DFT results

crystal  symmetry  case  method  remark  result  observed
CaCdOS  P63mc  -  r²SCAN  without LO-TO splitting  maximum zone-center phonon frequency (no LO-TO splitting) 554 1/cm  -
Mg2Cu3Ni  P-3m1  on the lattice of NiCu3Al2  OFR2  -  density of states within about 0.2 eV of the Fermi energy 0.485 states/eV per atom  -
Li3PS4  P-43m  -  r²SCAN  -  lowest ω_opt(Γ) (< 0 if imaginary) 119.2 1/cm  -
sodium hexafluorotitanate (Na2TiF6)  P-31m  -  r²SCAN  -  volume per atom 12.7 Å3/atom  Na2TiF6 (P-3m1): volume 13.93 Å³/atom (diffraction)
WRe2S5Te  P3m1  -  r²SCAN+D3(BJ)  doubtful  net magnetization 0.12 μB per atom  -
ordered Ta1.5Nb2.5Pt  Amm2  -  r²SCAN+SOC  -  volume per atom 17.4 Å3/atom  -
LuCuCd  P63/mmc  -  HSE06  -  calculated band gap 0.00 eV  -
InZn2Cu3Hf3Mg3  Imm2  -  HSE06  -  enthalpy of formation -0.10 eV/atom  -
Bi2Cd4O  I4/mmm  -  r²SCAN  -  enthalpy of formation -0.20 eV/atom  -
CuAgBa2Te2F2  P-4m2  at 2 GPa  HSE06  -  calculated band gap 2.34 eV  -
Al3Ag2Sr  P6/mmm  -  HISS  -  bulk elastic modulus 72 GPa  -
Bi2Au3La3SbH3  R3  -  LDA  -  calculated minimum direct band gap 0.642 eV  -
AcAgPH  P4/nmm  -  PBEsol  without LO-TO splitting  maximum zone-center phonon frequency (no LO-TO splitting) 912 1/cm  -
ordered CdSe0.2Te0.8  R3m  -  PET-OMat-S (machine-learned potential)  -  lowest ω_opt(Γ) (< 0 if imaginary) 21.02 1/cm  -
BaB2C2  I4/mcm  -  PET-OMAD-S (machine-learned potential)  -  Voigt–Reuss–Hill shear modulus 84.38 GPa; isotropic Young's modulus in the Voigt–Reuss–Hill (VRH) scheme 206.8 GPa; second-order elastic constant C11 318.1 GPa; second-order elastic constant C12 152.2 GPa; second-order elastic constant C13 34.60 GPa; second-order elastic constant C33 163.4 GPa  -
CaK2GeO4  I-4  -  vdW-DF-C09  doubtful  reciprocal of the direction-averaged inverse hole effective mass 5.398 mₑ  -
Sn2RbCsO3  R-3m  -1.6% biaxial strain in the (10-10) plane  HSE06  -  calculated minimum direct band gap 1.751 eV; strain energy per atom 2.224 meV atom⁻¹; mean biaxial stress (tension positive) -0.898 GPa  -
AlWNb2  P4/mmm  -  rMS-RPBEl  -  volume per atom 16.8 Å3/atom  -
SiSe2  I-42d  -  PBEsol  -  calculated minimum direct band gap 2.334 eV  -
In3ScO4Cl2Br2  Fmm2  -  MACE-MPA-0+D3(BJ) (machine-learned potential)  -  bulk elastic modulus 19 GPa  -
ScSbFe2O6  R3  -  PBEsol  not the ground state  net magnetization 0.80 μB per atom  -
Bi2Ni  C2/m  at 1.5 GPa  PBEsol  -  density of states within about 0.2 eV of the Fermi energy 0.441 states/eV per atom  -
Si2Ge3C  Cm  -  GAM  -  enthalpy of formation 0.35 eV/atom  -
27R-silicon carbide  -  -3% uniaxial strain along [1-100]  SOGGA  -  volume per atom 10.1 Å3/atom  unstrained SiC (27-layer polytype, R3m): volume 10.34 Å³/atom (diffraction)